Calculated properties

Ga2AlAs2Sb (I-4m2) (+1% biaxial strain in the (001) plane) was studied in DFT-PBE, where its volume per atom equals 26 Å^3/atom.
Within PET-OMat-S+D3(BJ) (machine-learned potential), rhombohedral HfSn3S8 (No. 166) ([1-100] axis strained uniaxially by -0.5%) is found to have a volume per atom of 23 Å^3/atom.
tetragonal WGeSi (No. 107) (+1.5% isotropic strain within the (001) plane) was studied in DFT-PBE, where its ε_zz (z normal to the (001) plane) equals -0.603 %.
Within MACE-MPA-0 (machine-learned potential), R8 Si (R-3) (remark: doubtful: this method may have relaxed the cell to another structure than the given one) is found to have a volume per atom of 18 Å^3/atom. In experiments on Si (Fd-3m), the volume is 20.02 Å³/atom (298 K, diffraction).
Within DFT-PBE, trigonal ordered Zr1.5Ti1.5C2 (No. 156) (remark: doubtful: it includes the strain energy of another functional's geometry) is found to have an enthalpy of formation of -0.7 eV/atom.
Within PET-OMat-S (machine-learned potential), ThCr2Si2-type BaCo2As2 (No. 139) is found to have a volume per atom of 20 Å^3/atom.
Co5Al2Cu (P3m1) was studied in DFT-PBEsol, where its enthalpy of formation equals -0.1 eV/atom.
trigonal Ba2OS (No. 156) was studied in DFT-r2SCAN, where its calculated VBM–CBM gap equals 2.6 eV.